a L21 HfPd2Sn(110) slab (9.2-Å-thick slab) was studied in optB88-vdW, where its density of states within about 0.2 eV of the Fermi energy equals 0.606 states/eV per atom.
Within OFR2, Au2CuZn4 in R-3m is found to have a density of states within about 0.2 eV of the Fermi energy of 0.274 states/eV per atom.
Within HSE, the (110) surface of MgScHfFe in P4mm (10.8 Å film) is found to have a density of states within about 0.2 eV of the Fermi energy of 0.387 states/eV per atom.
a Ca4ZrPd5(101) slab in P4/mmm (10.1-Å-thick slab) was studied in GGA-PBEsol, where its density of states within about 0.2 eV of the Fermi energy equals 0.661 states/eV per atom.
A slab cut parallel to the (001) plane of ZnInGa (thickness ≈ 12 Å, indices referred to the ordered cell, Pb substituted for the outermost Ga) was studied in HSE03, where its density of states within about 0.2 eV of the Fermi energy equals 0.341 states/eV per atom.
Within v2-sregTM, V2W in P-3m1 is found to have a density of states within about 0.2 eV of the Fermi energy of 1.240 states/eV per atom and a mean magnitude of the group velocity on the Fermi surface of 3.295 10⁵ m/s.
Within GGA-PBEsol, a Rh3Cu4(110) slab in I4/mmm (7.5-Å-thick slab) is found to have a density of states within about 0.2 eV of the Fermi energy of 1.353 states/eV per atom.
a Ba3LaO4(100) slab in I4/mmm (13.4-Å-thick slab) was studied in HSE, where its density of states within about 0.2 eV of the Fermi energy equals 0.271 states/eV per atom.
NbRu3Ni2Al4 in Amm2 was studied in HSE, where its density of states within about 0.2 eV of the Fermi energy equals 0.324 states/eV per atom.
Ta4Cr in I4/m was studied in GGA-PBEsol, where its density of states within about 0.2 eV of the Fermi energy equals 1.121 states/eV per atom.
SrNi2Si in Pmmn was studied in r2SCAN+rVV10, where its density of states within about 0.2 eV of the Fermi energy equals 0.362 states/eV per atom.
a Sc4AgIn2Ga(10-10) slab in R-3m (4.2-Å-thick slab) was studied in optPBE-vdW, where its density of states within about 0.2 eV of the Fermi energy equals 1.146 states/eV per atom.
a Ru5PdGa6(001) slab in Immm (6.4-Å-thick slab) was studied in r2SCAN+rVV10+SOC (remark: doubtful), where its density of states within about 0.2 eV of the Fermi energy equals 0.943 states/eV per atom.
a Ba2RhPdGa(100) slab in P4/nmm (8.9-Å-thick slab) was studied in r2SCAN+SOC, where its density of states within about 0.2 eV of the Fermi energy equals 0.533 states/eV per atom.
B1 AmP was studied in GGA-PBEsol (remark: doubtful), where its density of states within about 0.2 eV of the Fermi energy equals 1.584 states/eV per atom.
Within optB88-vdW, MgScPt in P-62m is found to have a density of states within about 0.2 eV of the Fermi energy of 0.809 states/eV per atom.
The (11-20) surface of 4H-Ag in P63/mmc (7.2 Å film) was studied in HSE (remark: doubtful), where its density of states within about 0.2 eV of the Fermi energy equals 0.158 states/eV per atom.
a Zr5In(010) slab in Cmmm (13.6-Å-thick slab) was studied in GGA-PBEsol, where its density of states within about 0.2 eV of the Fermi energy equals 1.402 states/eV per atom.
Within optB88-vdW, a Zr2Rh2In(100) slab in P4/mbm (3.7-Å-thick slab) is found to have a density of states within about 0.2 eV of the Fermi energy of 1.039 states/eV per atom.
The (101) surface of HfTa5Mo4 in P4/mmm (12.6 Å film) was studied in GGA-PBEsol, where its density of states within about 0.2 eV of the Fermi energy equals 0.986 states/eV per atom.
a W5Mo(100) slab in C2/m (9.5-Å-thick slab) was studied in r²SCAN, where its density of states within about 0.2 eV of the Fermi energy equals 0.853 states/eV per atom.
Within GGA-PBEsol, a Mg2Co3Ga(10-10) slab in P63/mmc (4.2-Å-thick slab) is found to have a density of states within about 0.2 eV of the Fermi energy of 1.090 states/eV per atom, a near-EF spin polarization of -60.78 % and a largest atomic spin magnetic moment of 1.498 μ_B.
Within GGA-PBEsol, CaMg5Y4 in P4/mmm is found to have a density of states within about 0.2 eV of the Fermi energy of 1.091 states/eV per atom, a Voigt–Reuss–Hill shear modulus of 21.24 GPa, an E_VRH of 54.01 GPa, a C11 of 52.44 GPa, a C12 of 32.70 GPa and a C13 of 33.39 GPa.
A (101) film of Y3Rh2Sn (about 10 Å thick (on the ordered crystal's own axes), with Co for the outermost Rh) was studied in r²SCAN, where its density of states within about 0.2 eV of the Fermi energy equals 0.610 states/eV per atom.
Within optB88-vdW, the (010) surface of Zr2IrZn in P21/m (6.5 Å film) is found to have a density of states within about 0.2 eV of the Fermi energy of 0.788 states/eV per atom.
MgMnGe in P4/nmm was studied in r²SCAN, where its density of states within about 0.2 eV of the Fermi energy equals 0.510 states/eV per atom, its near-EF spin polarization equals -12.85 % and its largest atomic spin magnetic moment equals 2.777 μ_B. Experimentally, MgMnGe (P4/nmm) has an ordered moment of 3.3 μB (powder, for Mn, 2 K, neutron diffraction).
a Ti4Al(100) slab in Imma (6.6-Å-thick slab) was studied in r2SCAN+D3(BJ), where its density of states within about 0.2 eV of the Fermi energy equals 1.449 states/eV per atom.
In2BiTe in Cmcm was studied in OFR2, where its density of states within about 0.2 eV of the Fermi energy equals 0.311 states/eV per atom.
Within HSE, the (100) surface of CeCu2Si2 in I4/mmm (8.1 Å film) (remark: doubtful: the average over energy may be far from the value at the Fermi level itself, and can even change the other way) is found to have a density of states within about 0.2 eV of the Fermi energy of 0.572 states/eV per atom.
Within r²SCAN, a HfZrCS(11-20) slab in R3m (10.1-Å-thick slab) is found to have a density of states within about 0.2 eV of the Fermi energy of 0.385 states/eV per atom.
TaTe2Br2 in C2/m was studied in r²SCAN, where its density of states within about 0.2 eV of the Fermi energy equals 0.364 states/eV per atom.
a La2SbTe3(100) slab in P4/nmm (6.6-Å-thick slab) was studied in LDA, where its density of states within about 0.2 eV of the Fermi energy equals 0.615 states/eV per atom.